Computed values

* Mn5Si3-type Zr5Si3 in P63/mcm: LDA compressional wave velocity vp 6.56 km/s, transverse sound speed cT 3.84 km/s, Debye characteristic temperature 479 K; vs experiment: Debye temperature 434 K (calorimetric, low-temperature specific heat)
* cobalt triantimonide skutterudite: BLYP compressional wave velocity vp 4.40 km/s, transverse sound speed cT 2.68 km/s, Debye characteristic temperature 300 K; vs experiment: longitudinal speed of sound 4.59 km/s (skutterudite, 298 K, 99.5% dense), transverse speed of sound 2.643 km/s, Debye temperature 307 K (skutterudite, 298 K, from elastic constants, 99.5% dense)
* Fe2As in P4/nmm: optB88-vdW compressional wave velocity vp 4.85 km/s, transverse sound speed cT 2.11 km/s, Debye characteristic temperature 300 K; vs experiment: Debye temperature 296 K (polycrystal, calorimetric, low-temperature specific heat)
* L10 HgPt: PBE+D3 compressional wave velocity vp 3.44 km/s, transverse sound speed cT 1.49 km/s, Debye characteristic temperature 192 K; vs experiment: HgPt (tetragonal, P4/mmm): Debye temperature 206 K (from recoil-free fraction, in two-phase HgPt/Hg2Pt sample, 199Hg Mössbauer spectroscopy)
* cesium tetrachlorocuprate(II) in Pnma: r2SCAN+D4 compressional wave velocity vp 2.53 km/s, transverse sound speed cT 1.24 km/s, Debye characteristic temperature 128 K
* molybdenum: revPBE compressional wave velocity vp 6.40 km/s, transverse sound speed cT 3.41 km/s, Debye characteristic temperature 450 K; vs experiment: longitudinal speed of sound 6475 m/s, or 6.475 km/s (293 K), transverse speed of sound 3505 m/s (293 K), Debye temperature 380 K (bcc, 298 K)
* body-centered cubic vanadium: BLYP compressional wave velocity vp 5.56 km/s, transverse sound speed cT 1.52 km/s, Debye characteristic temperature 164 K; vs experiment: longitudinal speed of sound 6 km/s (polycrystal, 293 K), transverse speed of sound 2774 m/s, or 2.774 km/s (293 K), Debye temperature 383 K (A2)
* AlSb in F-43m: BLYP compressional wave velocity vp 4.56 km/s, transverse sound speed cT 2.73 km/s, Debye characteristic temperature 283 K; vs experiment: longitudinal speed of sound 4.91 km/s, transverse speed of sound 2.84 km/s, Debye temperature 292 K (zincblende, 300 K)
* LaNiC2 in Amm2: optB86b-vdW compressional wave velocity vp 6.09 km/s, transverse sound speed cT 3.46 km/s, Debye characteristic temperature 475 K; vs experiment: Debye temperature 445 K (orthorhombic Amm2, calorimetric, low-temperature specific heat)
* Y-123 (Y-123): vdW-DF3-opt2 compressional wave velocity vp 5.66 km/s, transverse sound speed cT 3.07 km/s, Debye characteristic temperature 428 K; vs experiment: longitudinal speed of sound 4.2 km/s (ceramic, 300 K), transverse speed of sound 2.6 km/s (ceramic, 300 K), Debye temperature 383 K (calorimetric, from T^3 term at 6-12 K; oxygen-deficient, O7-δ)
* hexagonal InSc3: r2SCAN+D3 compressional wave velocity vp 5.33 km/s, transverse sound speed cT 3.13 km/s, Debye characteristic temperature 365 K; vs experiment: Debye temperature 343 K (from elastic constants, sound velocity)
* 1T-nickel ditelluride in P-3m1: r2SCAN+rVV10 compressional wave velocity vp 3.44 km/s, transverse sound speed cT 1.87 km/s, Debye characteristic temperature 208 K
* LaV2Al20 in Fd-3m: vdW-DF2 compressional wave velocity vp 6.65 km/s, transverse sound speed cT 3.99 km/s, Debye characteristic temperature 505 K; vs experiment: Debye temperature 510 K (calorimetric, approximate value, specific heat)
* Heusler AlHfPd2: PBE+D3 compressional wave velocity vp 4.31 km/s, transverse sound speed cT 1.47 km/s, Debye characteristic temperature 196 K; vs experiment: Debye temperature 177 K (cubic Heusler, calorimetric, heat capacity)
* shandite-type Sn2Co3S2: optB88-vdW compressional wave velocity vp 4.95 km/s, transverse sound speed cT 2.77 km/s, Debye characteristic temperature 364 K
* 1T-hafnium ditelluride in P-3m1: LDA compressional wave velocity vp 2.81 km/s, transverse sound speed cT 1.72 km/s, Debye characteristic temperature 184 K